Crystal; Space group; Functional; Remark; Result; observed
trigonal selenium; P3121, no. 152; r²SCAN+D3(BJ); doubtful: it relaxed to a cell whose proportions differ from the given one's by over 8%; atomic volume 27.1 Å³ per atom; volume 27.10 Å³/atom (diffraction)
YCuAu4; R3m; PET-MAD-S 1.6 (machine-learned potential); without LO-TO splitting; highest phonon wavenumber at q = 0 (without LO–TO splitting) 236 1/cm; -
monoclinic Ge3Se2SnTe2; Cm, no. 8; PBEsol; -; atomic volume 25.2 Å³ per atom; -
hexagonal Cu2Pt; P-62m, no. 189; r2SCAN; -; formation energy from the elements -0.07 eV per atom; -